Within DFT-HSE06, IrPS (#29) is found to have a calculated Eg^dir of 3.34 eV.
AlCl₄IK₂ (#57) was studied in r2SCAN+rVV10, where its magnetic moment per atom equals 0.0 μ_B/atom.
AlN was studied in HSEsol, where its cell volume per atom equals 10 Å³ per atom. Experiment gives it a volume of 10.43 Å³/atom (diffraction).
Within DFT-r2SCAN, a (1 1 1)-oriented Ga₆Rh₆Sr₅ surface (#229) is found to have a surface energy of 0.9 J/m².
Within DFT-HSE06, Ba3SbBO3 (P63/mmc) is found to have a calculated energy gap of 2.4 eV.
Be₂GeO₄ (#2) was studied in DFT-r2SCAN, where its E_f equals -2.5 eV per atom.
Within DFT-r2SCAN, Ce3N4 (I-43d) is found to have a density of 7.77 g/cm³, a decomposition energy (negative if stable) of 85 meV/atom and a cohesive energy of 5.94 eV per atom.
a (1 1 1̄)-oriented AgAuO₂ surface (#14) was studied in DFT-r2SCAN, where its surface energy equals 1.0 J/m².
Within DFT-HSE06, AlLiO₂ (#15) is found to have a calculated Eg^dir of 8.27 eV, a density of 3.52 g/cm³ and a decomposition energy (negative if stable) of 18 meV/atom. Experimentally, AlLiO2 (phase not stated) has a density of 2.55 g/cm³.
Within DFT-r2SCAN, a (112̄2)-oriented Mo₂N₆Nb₃Sc surface (#174) is found to have a surface energy of 2.8 J/m².
Within r2SCAN+rVV10, a (1 0 0)-oriented BaCu₂O₄ surface (#62) is found to have a VBM depth below vacuum (semi-local functional) of 5.71 eV and a χ (semilocal DFT) of 4.50 eV.
Within DFT-r2SCAN, a (0 1 1̄)-oriented InO₄V surface (#2) (remark: on (01−1), nearest to In and O) is found to have an Ea(H₂(g) dissociative adsorption, r2SCAN) of 0.07 eV, a DFT-r2SCAN reaction barrier for H₂ dissociation from the adsorbed molecular precursor of 0.28 eV, an ETS(H₂ dissociation, r²SCAN) of 0.07 eV and an EFS(H₂ dissociation, adjacent fragments, r²SCAN) of -0.56 eV.
Ni9Pt (Cmmm) was studied in DFT-r2SCAN, where its E_f equals 0.0 eV per atom. Measurements on Pt0.1Ni0.9 (alloy, Fm-3m) find a formation enthalpy of -2.72 kJ/mol (298 K, solid solution, from solid Pt and Ni).
GdLi₂Nb₂₀O₃₂Sc (#1) was studied in DFT-HSE06, where its calculated Eg^dir equals 1.15 eV.
CoPd₅Te₄ (#5) was studied in DFT-PBEsol, where its cell volume per atom equals 20 Å³ per atom.
Within r2SCAN+rVV10, Cd₅ClHS₆Zn (#31) is found to have a cell volume per atom of 23 Å³ per atom.
Within DFT-r2SCAN, a (3 3 1)-oriented O₇Pa₂Pb₂ surface (#227) is found to have a surface energy of 0.7 J/m².
The (010) surface of LiCa6LaTi8O24 (Pm) was studied in DFT-r2SCAN, where its surface energy equals 1.2 J/m².
Within DFT-r2SCAN, CsOs2As2 (I4/mmm) (face: (0 0 1)) is found to have a proportion of the equilibrium crystal habit covered by {001} faces of 54 %.
Within G₀W₀@r2SCAN, LaO₆SbTi (#10) is found to have a calculated difference between the direct and fundamental G0W0 band gaps without excitonic effects of 0.04 eV.
Within DFT-r2SCAN, WSiO5 (P4/n) is found to have a magnetic moment per atom of 0.0 μ_B/atom.
Be₁₆BiCu₁₄Ni₄Tl (#99) was studied in DFT-PBEsol, where its shear modulus μ equals 45 GPa and its Young modulus equals 118 GPa.
Within DFT-HSE06, O₂Si (#141) is found to have a calculated Eg^dir of 7.47 eV. Experimentally, O2Si (P42/mnm) has an optical gap of 8.75 eV (single crystal, 290 K, optical absorption threshold).
Within DFT-r2SCAN, Lu2Hf2O7 (C2/m) is found to have a cell volume per atom of 16 Å³ per atom.
Within DFT-r2SCAN, InNd₂Ni₂ (#65) is found to have an incompressibility of 74 GPa.
a (1 0 0)-oriented Ga₃Se₄ surface (#215) was studied in DFT-r2SCAN (remark: on (100), O next to Ga, H to Se), where its DFT-r2SCAN reaction barrier for H₂O dissociation from the adsorbed molecular precursor equals 1.15 eV, its Ea(H₂O(g) dissociative adsorption, r2SCAN) equals 0.46 eV, its EFS(H₂O dissociation, adjacent fragments, r²SCAN) equals 0.40 eV and its ETS(H₂O dissociation, r²SCAN) equals 0.46 eV.
Within DFT-r2SCAN, a (1 0 1̄)-oriented CuPd₇S₈ surface (#6) is found to have an energy of hydrogen adsorption with the regularized-restored SCAN (r²SCAN) functional of -0.25 eV.
Within r2SCAN+U, a (011̄2)-oriented Al₂CoCuO₆ surface (#146) (remark: may be polar) is found to have a surface energy of 1.5 J/m².
Within DFT-r2SCAN, a (3 1 2)-oriented CGa₃Ta₂Zr₃ surface (#63) is found to have a surface energy of 1.9 J/m².
CsTi6Ru8Os8Al8As2 (P4/mmm) was studied in DFT-r2SCAN, where its shear modulus μ equals 74 GPa and its Young modulus equals 184 GPa.
Interstitial H in NiAlSi (F-43m) was studied in DFT-r2SCAN (remark: sensitive to the k-mesh), where its binding energy of a single interstitial H atom equals -0.73 eV.
The (131) surface of Co2Pt3Ga (Cmmm) (slab: large) was studied in RPBE, where its E_ads(O) from RPBE equals 0.48 eV.